Computed values

ScGa2Al2N5 in P-1
functional: DFT-PBE
D$_{calc}$: 5.316 g/cm³
mean distance to the closest neighbouring atom: 2.058 Å
a: 5.205 Å
lattice parameter b: 6.004 Å
c-axis lattice parameter: 6.735 Å

TiSiN$_2$O in Cc
functional: PBE+rVV10L
remark: doubtful: it includes the strain energy of another functional's geometry
E$_{form}$: -1.72 eV/atom

Zn$_3$S$_2$Se in P3m1, under biaxial strain of -1.2% in the (11$\bar{2}$0) plane
functional: DFT (LDA)
hole effective mass (harmonic mean over directions): 0.297 m0

AlBNAs in R3m
functional: PET-OMAD-S (machine-learned potential)
average volume per atom: 12.4 Å³/atom

InAlO$_3$ in R3c
functional: DFT-PBE
C33: 239.5 GPa
C44: 84.01 GPa
isotropic Poisson ratio (VRH): 0.263
polycrystalline longitudinal sound velocity: 7.005 km/s
transverse sound velocity v$_t$ of the polycrystalline aggregate: 3.974 km/s
Debye temperature derived from elastic moduli: 599.9 K

RbCu3HfSe4 in P-43m
functional: hybrid DFT (HSE06)
calculated E$_{gap}$: 2.33 eV

NbWTe4 in Pmn21, under biaxial strain of -1.2% in the (100) plane
functional: PBE+D3(BJ)
remark: doubtful
total energy per atom referenced to zero strain: 2.982 meV/atom

HfZrGe$_2$O$_8$ in C2/m
functional: WC
CBM effective mass: 0.32 m0

Mn$_2$NiAuSb$_2$ in R3m, +1% equibiaxial strain in (0001), other strain components zero
functional: PET-OMat-S (machine-learned potential)
total energy per atom referenced to zero strain: 2.389 meV/atom
mean in-plane stress σ$_∥$ (positive = tensile): 1.907 GPa

CrAl$_3$O$_6$ in R3, at a pressure of 3 GPa
functional: DFT-PBE
remark: doubtful
hole effective mass (harmonic mean over directions): 5.838 m0

IrMn in C2/m
functional: vdW-DF-cx
net magnetization: 0.00 μB per atom

Tl2TeCl6 in Fm-3m, -1% uniaxial strain along [001]
functional: DFT-PBEsol
calculated E$_{gap}$: 2.13 eV

YAlN$_2$ in P4/mmm
functional: LAK
calculated lowest direct band-gap energy E$_{dir}$: 0.919 eV

InBNP in Pmm2
functional: r2SCAN+rVV10
density of states N(E) averaged over approximately E$_F$ ± 0.2 eV: 0.217 states/eV per atom

zinc-blende cadmium telluride, using the HgTe cell parameters
functional: DFT-PBEsol
remark: doubtful
average high-frequency dielectric constant: 9.656
direction-averaged n(0): 3.107
observed: unstrained CdTe (F-43m): electronic permittivity 7.1, refractive index 2.69 (single crystal, typical value)

BaHgSe$_2$ in R$\bar{3}$m
functional: DFT-PBEsol
average volume per atom: 42.7 Å³/atom
observed: BaHgSe2 (Pmc21): volume 30.76 Å³/atom (153 K, diffraction)

ordered ZnS$_{0.5}$Se$_{0.5}$ in P$\bar{4}$m2
functional: DFT-PBE
Voigt–Reuss–Hill shear modulus: 30.02 GPa
modulus of elasticity (Hill average): 77.83 GPa
C11: 112.0 GPa
C12: 28.72 GPa
C13: 50.83 GPa

Pt$_5$CoSi$_2$Ge in Pm, under biaxial strain of +1% in the (001) plane
functional: DFT-PBEsol
net magnetization: 0.06 μB per atom

MnAg2Sn in Fm-3m, on the lattice of MnRh2Sn
functional: MACE-MPA-0 (machine-learned potential)
C11: 178.5 GPa
C12: 230.5 GPa
C44: 104.8 GPa

HfSi$_2$O$_6$ in C222, uniaxial strain ∥ [010]: +1%
functional: HSE06@PBE
calculated E$_{gap}$: 6.61 eV

ordered Hf$_{0.75}$Ti$_{0.25}$S$_2$ in P$\bar{4}$m2
functional: MACE-MPA-0 (machine-learned potential)
average volume per atom: 19.9 Å³/atom

Sn3SiO8 in Immm
functional: DFT-PBEsol
E$_{form}$: -1.95 eV/atom

BaCaTi$_2$O$_6$ in P4/mmm, uniaxial strain ∥ [110]: -0.5%
functional: DFT (r2SCAN)
a: 3.923 Å
c-axis lattice parameter: 7.857 Å
D$_{calc}$: 5.069 g/cm³
mean distance to the closest neighbouring atom: 2.104 Å
distance from barium to the closest atom in its first coordination shell: 2.766 Å
longest Ba bond length in the first coordination shell: 2.853 Å

AlAg in P4/mmm
functional: DFT-PBE
compression modulus: 87 GPa